DFT results

As measured, MoTe2 (P63/mmc) has a thermal conductivity of 19 W/(m K) (single crystal, in the basal plane, 300 K, beam-offset TDTR). Within Boltzmann equation in r2SCAN+rVV10, hexagonal MoTe2 (temperature: 300) is found to have an average lattice thermal conductivity at 300 K (r2SCAN+rVV10) of 18.05 W/(m·K), a worst-direction phonon thermal conductivity kph at 300 K (Boltzmann transport, r2SCAN) of 2.31 W/(m·K), a r2SCAN Boltzmann-transport lattice thermal conductivity anisotropy (highest/lowest direction) at 300 K of 11.20, an average phonon linewidth-to-frequency ratio at 300 K from the Boltzmann transport equation with r2SCAN of 0.39 % and a proportion of κL due to wave-like phonon tunnelling at 300 K (Boltzmann equation, r2SCAN) of 0.13 %.
Within strained cells' stresses (r2SCAN+U), Cu3AuO2 (R-3m) (temperature: 900, bands: hse06, carriers: electrons, doping: 19) is found to have a longitudinal elastic constant cl (input to AMSET) of 123 GPa.
Ca8Mg2NiPt (Imm2) was studied in r2SCAN, where its bulk modulus K equals 30 GPa.
Within HSE06, with r2SCAN's spin-orbit correction, MgInGaTe2Se2 (P1) is found to have a computed photodiode band gap of 1.94 eV.
BaSrO2 (R-3m) was studied in r2SCAN, where its E_f equals -2.85 eV/atom.
Within ensemble Monte Carlo (on r2SCAN's valleys corrected by HSE06), CdZn2Se3 (Cmc21) (bands: hse06, direction: fastest, kelvin: 300, field: 100, length: 50) is found to have a maximum electron drift velocity of 1.83 10⁷ cm/s, a field required for 90% of maximum electron velocity of 21 kV/cm, a field E_peak of maximum electron drift velocity of 27 kV/cm, a (v_peak − vd(2E_peak))/v_peak for electrons of 32 %, an electron drift velocity at 100 kV/cm of 0.84 10⁷ cm/s and an average electron energy at 100 kV/cm of 1.234 eV.
Within an index that was given by hand, Hg2ZnTe3 (Imm2) (gap: HSE06, wavelength: 248, period: 100, width: 30, height: 150) (remark: with an index that was given by hand) is found to have a wire-grid extinction ratio (ER) at λ = 248 nm of 52.0 dB, a TM transmittance of the wire-grid polarizer at 248 nm of 41 %, a n (film, λ = 248 nm) of 2.76 and a film extinction coefficient at 248 nm of 1.68.
a (0001)-oriented Sn7Sb2Te2 surface (R-3m) was studied in PBEsol, where its surface energy equals 0.38 J/m2.
Y2ZrNb2B10 (P6mm) was studied in r2SCAN, where its volume equals 10.4 Å³ per atom.
In experiments on Ni3B (orthorhombic, Pnma), the density is 8.2 g/cm³ (theoretical density). Within PBEsol, Ni3B (R-3c) is found to have a density ρ of 7.98 g/cc, an energy above the convex hull of competing phases of 190 meV/atom and a Fermi-level density of states of 0.40 per eV per atom.
CoAl5(BO3)6 (P21/c) was studied in r2SCAN, where its magnetic moment equals 0.00 μB per atom.
Within r2SCAN, La2Ti4O11 (P321) is found to have a magnetic moment of 0.00 μB per atom.